First-principles data

* AgCuAuSn (F-43m): MACE-MPA-0 (machine-learned potential) elastic constant C11 78.29 GPa, elastic constant C12 94.33 GPa, elastic constant C44 16.55 GPa
* SrZr3O6 (R32), pressure: 5 GPa: GGA-PBEsol cell volume per atom 12.6 Å³/atom
* RuNi3Ge2Si2 (Pm): PET-OMat-S (machine-learned potential) bulk elastic modulus 161 GPa
* SrZrSi2 (Amm2): GGA-PBEsol calculated band gap 0.00 eV
* tin disulfide, two-dimensional structure: HSEsol EA 5.12 eV
* Pb4SnSe5 (I4/mmm), under +2.25% shear between [100] and [001]: PET-OMAD-S (machine-learned potential) energy difference ΔE with respect to the unstrained lattice 0.453 meV/atom, shear stress τ 0.227 GPa
* RbMgHBr2 (Pmmm): MACE-MPA-0 (machine-learned potential) bulk elastic modulus 25 GPa
* Pb3Sn3STe5 (Pmmm), +0.75% uniaxial strain along [001]: GGA-PBE energy difference ΔE with respect to the unstrained lattice 0.290 meV/atom, applied uniaxial stress (σ > 0 for tension) 0.369 GPa
* GeSi2 (I-4m2), (001) plane strained biaxially by -1%: MACE-MPA-0 (machine-learned potential) frequency of the lowest Γ-point optical mode (negative values denote imaginary frequencies) 105.6 cm⁻¹
* ZrSiC2 (P3m1): PET-OMat-S (machine-learned potential) enthalpy of formation -0.07 eV per atom
* niobium diselenide, two-dimensional structure, in-plane strain: +0.75%, biaxial: LDA (remark: without LO-TO splitting) top zone-centre optical mode 289 cm⁻¹
* IrMoO5 (Amm2), (001) plane strained biaxially by +1.6%: PET-OMat-S (machine-learned potential) cell volume per atom 13.7 Å³/atom
* GaAlAsP (I212121): PET-OMAD-S (machine-learned potential) Debye temperature derived from elastic moduli 380.1 K
* CaZnPF (P-6m2), pressure: 6 GPa: r²SCAN calculated band gap 1.36 eV
* Cu2CdGeTe4 (I-4), +1.5% biaxial strain in the (110) plane, other dimensions held: PET-OMAD-S (machine-learned potential) energy difference ΔE with respect to the unstrained lattice 4.549 meV/atom, mean biaxial stress (tension positive) 1.654 GPa
* Rb2PtC2 (P-3m1): TPSS cell volume per atom 27.1 Å³/atom; vs experimental value: volume 26.08 Å³/atom (diffraction)
* AuBe (R-3m): GGA-PBE enthalpy of formation 0.15 eV per atom
* InScO3 (R3c): GGA-PBE cell volume per atom 12.6 Å³/atom
* indium(I) iodide (Cmcm), +1.6% strain along [010], no Poisson relaxation: r2SCAN+D3(BJ) hole effective mass mh* harmonically averaged over directions 0.287 m₀
* AlBNP (P-6m2): PBE+D3(BJ) unit-cell parameter a 3.159 Å, c-axis lattice parameter 6.924 Å, density 2.297 g/cm³, mean nearest-neighbor separation 1.824 Å
* In3AsSb2 (I-4m2): MACE-MPA-0 (machine-learned potential) cell volume per atom 33.9 Å³/atom
* Sr2HfSnO6 (Fm-3m): TPSS calculated Eg^dir 3.877 eV
* HInO2 (Pmn21), -3.6% biaxial strain in the (001) plane, other dimensions held: PET-OMat-S (machine-learned potential) energy difference ΔE with respect to the unstrained lattice 24.95 meV/atom, mean biaxial stress (tension positive) -11.62 GPa
* Ba2ZrSnO6 (P4/mmm), (110) plane strained biaxially by +3.6%: HSE06@PBE calculated Eg^dir 4.870 eV; vs experimental value: unstrained BaZr0.5Sn0.5O3 (alloy, Pm-3m): band gap 4.2 eV (UV-vis diffuse reflectance at room temperature)